Crystal  Symmetry  Case  Theory  Remark  Atomic volume [A^3/atom]  observed
W  P6/mmm  -  MS2  -  16.0  W (Im-3m): volume = 15.85 Å³/atom (298 K, diffraction)
Pb4Ge3Sn  No. 156  -  HSE06  -  33.4  -
LiInS2  R-3m  -  PBEsol+D3  -  18.1  LiInS2 (Pna21): volume = 22.43 Å³/atom (diffraction)
CoPt8  No. 139  -  HSE06  doubtful  14.9  -
Ta2Ni  Fmmm  -  r2SCAN+rVV10  -  15.3  Ta2Ni (I4/mcm): volume = 15.55 Å³/atom (diffraction)
Zr2InC  No. 160  -  r2SCAN+SOC  -  18.4  -
Mg4BeSe2Te3  No. 44  -  PBEsol  -  28.0  -
VW2S4  No. 12  -  PBEsol  -  15.1  -
LaNbO4  P2/c  -  r2SCAN  -  13.8  LaNbO4 (C2/c): volume = 13.95 Å³/atom (diffraction)
stannite BeCu2SnSe4  No. 121  -  r2SCAN  -  21.5  -
Ru2Ge3  P-4c2  -  r2SCAN  -  15.3  volume = 14.76 Å³/atom (diffraction)
Zr3Mo3C4  No. 5  -  PET-OMAD-S (machine-learned potential)  -  13.1  -
Co2TaSi2  No. 139  -  HISS+SOC  -  12.1  -
ZnAsP  No. 24  -  AM05  -  19.4  -
Na4AgF4Br  Cm  -  r2SCAN  -  15.9  -
Sr3Al2Se6  No. 139  -  r2SCAN  -  27.0  -
WMo  No. 12  -  EAM (force field)  -  15.9  -
LuTaO4  No. 119  -  SCAN  -  14.2  LuTaO4 (P2/c): volume = 11.92 Å³/atom (diffraction)
LaZrGe  No. 129  -  OFR2  -  24.9  -
LaRu2Ga2  No. 139  -  rMS-RPBEl  -  18.8  -
Hf2Zr2O  No. 164  -  TPSS  -  18.5  -
YCuZnAl2  No. 107  -  HSE06  -  17.9  -
Zn4O3S  No. 121  at 12 GPa  PET-OMAD-S (machine-learned potential)  -  12.3  -
Sc2RuIn  No. 123  at 1 GPa  revTPSS  -  18.8  Sc2RuIn (P4/mmm) at ambient pressure: volume = 19.23 Å³/atom (293 K, diffraction)